First-principles data

HSE gives a sheet of germanium monoselenide (+3% uniaxial strain along a shortest lattice vector) an ionization potential of 4.59 eV.
r²SCAN gives Ni2H (space group #166) (spins ferromagnetic) (remark: doubtful: it includes the strain energy of another functional's geometry) a formation energy of 0.05 eV/atom. When NiH0.5 (alloy) is measured, the formation enthalpy is -2.2 kJ/mol (298 K, calorimetry).
RPBE+D3 gives wurtzite gallium(III) arsenide (space group #186) a volume of 23.6 Å³/atom. As measured, GaAs (F-43m) has a volume of 22.59 Å³/atom (diffraction).
GGA-PBE predicts that TaLi2PO6 (space group #83) has a volume of 9.7 Å³/atom.
optB88-vdW predicts that InBN2 (space group R3m) (at 5 GPa) has a calculated smallest direct gap of 0.838 eV.
GGA-PBE predicts that Mg7SeTe6 (space group #166) (-1.2% biaxial strain in the (0001) plane) has a strain normal to the (0001) plane of 0.740 %.
HSE06@PBE predicts that Zn2CdSe3 (space group Cmc21) has a calculated smallest direct gap of 1.964 eV.
GGA-PBE gives Hf3MoC2N2 (space group P4mm) a density of states within about 0.2 eV of the Fermi level of 0.411 states/eV per atom.
r²SCAN gives Mg2ZnO3 (space group P-3m1) (-3.6% uniaxial strain along [0001]) (remark: without LO-TO splitting) a highest zone-center phonon of 645 cm-1.
GGA-PBEsol predicts that titanium orthosilicate (space group #216) has an electron effective mass of 3.71 m_e.
PBE+D3 predicts that CuGeO2 (space group #36) has a density of states within about 0.2 eV of the Fermi level of 0.316 states/eV per atom.
r²SCAN predicts that cesium peroxide (space group #71) (on the lattice of RbO) has an electron effective mass of 0.73 m_e.
GGA-PBEsol predicts that SnTiHfSiO8 (space group #119) (at 12 GPa) has a calculated band gap of 2.91 eV.
GGA-PBEsol gives CoMo2S4 (space group #12) a shortest distance from S to its first shell of neighbours of 2.267 Å and a longest distance from S to its first shell of neighbours of 2.543 Å.
PBE0@PBE predicts that Ga2Al3P3As2 (space group Cm) (-4.5% biaxial strain in the (100) plane) has a calculated band gap of 2.15 eV.
MACE-MPA-0 (machine-learned potential) predicts that Ga2SiO5 (space group #62) (-2% biaxial strain in the (010) plane) has an energy relative to the unstrained cell of 6.119 meV/atom and a mean in-plane stress, positive in tension of -4.215 GPa.
GGA-PBE gives SrBaO2 (space group #166) (-1.5% biaxial strain in the (0001) plane) (remark: doubtful) a static dielectric constant of 31.2.
PET-MAD-S 1.6+D3(BJ) (machine-learned potential) gives In3PAsSb (space group Cm) a lowest optical phonon at the zone centre (negative if imaginary) of 48.37 cm⁻¹.
GGA-PBE gives Cd3CTe (space group Pmmm) (at 4 GPa) a density of states within about 0.2 eV of the Fermi level of 0.233 states/eV per atom.
LDA gives Ti3CaSr2O9 (space group #65) a volume of 11.4 Å³/atom.
r2SCAN+rVV10 gives rhenium hexachloride (space group #148) (-1% uniaxial strain along [0001]) a magnetic moment of 0.14 μB/atom.
SevenNet-l3i5 (machine-learned potential) gives Ni3Pd2RuSi3 (space group #38) a shear modulus (Hill average) of 54.60 GPa and a Young's modulus (Hill average) of 150.1 GPa.
PBE+D3(BJ) predicts that SnCaO2 (space group #99) (remark: without LO-TO splitting) has a highest zone-center phonon of 451 cm-1.
PET-MAD-S 1.6 (machine-learned potential) gives InAlAsSb (space group P3m1) (on the lattice of InAlPSb) an elastic constant C44 of 20.29 GPa, a Poisson's ratio (Hill average) of 0.327, a longitudinal speed of sound in a polycrystal of 4.429 km/s, a transverse speed of sound in a polycrystal of 2.247 km/s and an elastic Debye temperature of 248.5 K.
GGA-PBEsol predicts that GaYCu2S4 (space group #82) (remark: doubtful) has a hole mass (harmonic mean over directions) of 1.612 m_e.
r²SCAN predicts that Co4SrO7 (space group #15) has a largest spin moment on one atom of 2.770 μB.
GGA-PBEsol predicts that CaCdPd5Zn5 (space group P3m1) has a density of states within about 0.4 eV of the Fermi level of 0.432 states/eV per atom.
GGA-PBE predicts that Cd3ZnLi4As4 (space group #215) (at 6 GPa) has a volume of 18.4 Å³/atom.
revTPSS predicts that MgZn3O4 (space group R3m) (remark: doubtful: it includes the strain energy of another functional's geometry) has a formation energy of -1.68 eV/atom.
revTPSS gives Ti3TaSi4 (space group #47) (+2% uniaxial strain along [001]) a density of states within about 0.2 eV of the Fermi level of 0.535 states/eV per atom.
TPSS gives antimony tritelluride (space group #62) (remark: doubtful: it includes the strain energy of another functional's geometry) a formation energy of -0.09 eV/atom. Experimentally, Sb2Te3 (rhombohedral, R-3m) has a formation enthalpy of -56.5 kJ/mol (298 K).
GGA-PBEsol predicts that HgAlO2 (space group R-3m) (on the lattice of AgAlO2) has a mean distance to the nearest neighbour of 2.069 Å and a mean distance from the Hg site to its 12 nearest neighbours of 2.729 Å.